C12: calculated and measured

Yb (Fm-3m): measured: 10.4 GPa (single crystal) | calculated: DFT (r2SCAN) 13.87 GPa; PET-OMat-S (machine-learned potential) 36.61 GPa; DFT-PBEsol 14.82 GPa
pyrope (Mg3Al2Si3O12): measured: 117 GPa (pyrope, garnet, single crystal, 298 K); 111.1 GPa (single crystal, Brillouin spectroscopy) | calculated: DFT-PBE 100 GPa; DFT (LDA) 115 GPa; PBE0 111 GPa
bcc Rb: measured: 2.44 GPa (single crystal, 298 K) | calculated: DFT (LDA) 3.53 GPa; DFT-PBE 2.72 GPa; DFT (r2SCAN) 2.4 GPa
rock-salt EuSe (Fm-3m): measured: 12 GPa (cubic, 77 K) | calculated: PBE0 12.9 GPa; DFT (LDA) 6.9 GPa; DFT (r2SCAN) 9.3 GPa
C16 Zr2Ni (I4/mcm): measured: 128.2 GPa (single crystal, 293 K); 134 GPa (CuAl2 (C16) type) | calculated: DFT (LDA) 140 GPa; DFT (r2SCAN) 136 GPa; DFT-PBE 125 GPa
α-MnS (Fm-3m): measured: 74 GPa (NaCl structure) | calculated: PET-OMat-S (machine-learned potential) 18.53 GPa; DFT (r2SCAN) 48.15 GPa; DFT-PBEsol 19.39 GPa
V (Im-3m): measured: 120 GPa (298 K, ultrasonic pulse superposition); 119 GPa (single crystal, 300 K); 119.06 GPa (cubic, single crystal, 100 K) | calculated: DFT-PBEsol 149.4 GPa; DFT-PBE 140.5 GPa; DFT (r2SCAN) 152 GPa
rock-salt AgCl (Fm-3m): measured: 36.2 GPa (single crystal, 293 K, ultrasonic); 36 GPa (NaCl structure); 36.1 GPa (cubic, single crystal, 298 K); 35.8 GPa (295 K) | calculated: PBE0 36.1 GPa; DFT (LDA) 55.38 GPa; DFT (r2SCAN) 40.7 GPa
cubic perovskite KMgF3: measured: 44.1 GPa (298 K, ultrasonic pulse superposition); 43.6 GPa | calculated: hybrid DFT (HSE06) 42.1 GPa; DFT (LDA) 46.88 GPa; DFT-PBE 38.7 GPa
CsCl (Pm-3m): measured: 8.93 GPa (single crystal, 286 K) | calculated: PBE+D3(BJ) 7.02 GPa; PET-MAD-S 1.6 (machine-learned potential) 10.32 GPa; DFT (LDA) 15.08 GPa
B20 CoSi (P213): measured: 131.3 GPa (single crystal, 300 K); 133.2 GPa (single crystal, 6.5 K, sound velocities) | calculated: hybrid DFT (HSE06) 141 GPa; DFT (LDA) 165.7 GPa; DFT (r2SCAN) 161 GPa
nitratine (NaNO3) (R-3c): measured: 21.01 GPa (ultrasonic); 18.9 GPa (nitratine, single crystal, 298 K) | calculated: PET-OMAD-S (machine-learned potential) 21.46 GPa; DFT-PBEsol 22.45 GPa; DFT (r2SCAN) 24.1 GPa